Q: What does r2SCAN+rVV10 give for triclinic CsBeBN2 (space group No. 1)?
A: The ρ_calc is 4.24 g/cc, the E_compound − E_competing phases is -34 meV per atom and the atomisation energy per atom is 5.17 eV/atom.

Q: What does r²SCAN give for trigonal Pd3Sb2Se2 (space group No. 164)?
A: The ρ_calc is 8.26 g/cc, the E_compound − E_competing phases is 75 meV per atom, the atomisation energy per atom is 3.57 eV/atom and the DOS at E_F is 0.38 per eV per atom.

Task: estimate the r²SCAN result for hexagonal MgAuIn (space group No. 189).
Answer: formation energy -0.4 eV/atom

Q: What does golden rule with model ε(q) on k·p from HSE with spin-orbit coupling, exact exchange interpolated by composition give for Ga3InAs4 at −1.2% strain?
A: The log10(direct Auger coefficient C_n) is -29.14 cm⁶/s and the log10(direct Auger coefficient C_p) is -28.89 cm⁶/s.

Task: estimate the PBEsol result for InP: the InP(110) surface with 2 O and 4 H added, and 1 P removed, structure 776035.
Answer: energy change from the start -0.03 eV

As measured, Ni2MnIn (Fm-3m) has an ordered moment of 3.7 μB (for Mn, 15 K, XMCD) and a saturation moment per atom of 1.085 μB (low-temperature magnetization).
Q: What does r²SCAN give for cubic Ni2MnIn (space group No. 225)?
A: The largest local moment is 3.85 μB, the net magnetization is 1.03 T, the absolute spin polarisation at the Fermi level is 58 % and the energetic preference for ferromagnetism over the lowest-lying alternative ordering is 31 meV per magnetic atom.

Q: What does PBEsol give for monoclinic HfMoRu2P2 (space group No. 11)?
A: The cell volume per atom is 14 Å^3/atom.

Q: What does counterpoise-corrected MP2/CBS with CCSD(T) correction for pairs give for (HF)2(HCl)(H2S)(NH2F)?
A: The relative many-body contribution to the interaction energy is 32.2 % and the minimum energy to detach one molecule from the cluster is 25.9 kJ mol⁻¹.

Task: estimate the r²SCAN result for Ca7Ag4Si4 (space group P-43m).
Answer: formation energy -0.3 eV/atom

Q: What does r²SCAN give for triclinic GaAlSiO5 (space group No. 2)?
A: The ρ_calc is 4.42 g/cc, the E_compound − E_competing phases is 13 meV per atom and the atomisation energy per atom is 5.97 eV/atom.

Q: What does r²SCAN give for orthorhombic PbHfO4 (space group No. 65)?
A: The formation energy is -2.4 eV/atom.

Task: estimate the r2SCAN+rVV10 result for the orthorhombic dibarium silicide (001) surface (space group No. 62).
Answer: ionization potential 2.1 eV